{"formula": "witherite (barium carbonate)", "sg": "Pnma, orthorhombic", "experiment": "a = 5.31 Å (oP20, on the paper's own axes)", "xc": "revPBE", "cell parameter a [Å]": 6.748, "lattice parameter b [Å]": 5.400, "lattice constant c [Å]": 9.020}
{"formula": "Pb₄Ga₄GeS₁₂", "sg": "P4̄2₁c, tetragonal", "experiment": "volume = 23.43 Å³/atom (293 K, diffraction)", "xc": "optB86b-vdW", "average volume per atom [Å3/atom]": 23.5}
{"formula": "fluorite-type lanthanum dihydride", "sg": "Fm3̄m, cubic", "experiment": "formation enthalpy = -207.5 kJ/mol", "xc": "GGA-PBE", "formation energy [eV per atom]": -0.63}
{"formula": "TlInP₂Se₆", "sg": "P1̄, triclinic", "xc": "BLYP", "remark": "it relaxed far from the starting structure", "formation energy [eV per atom]": -0.28}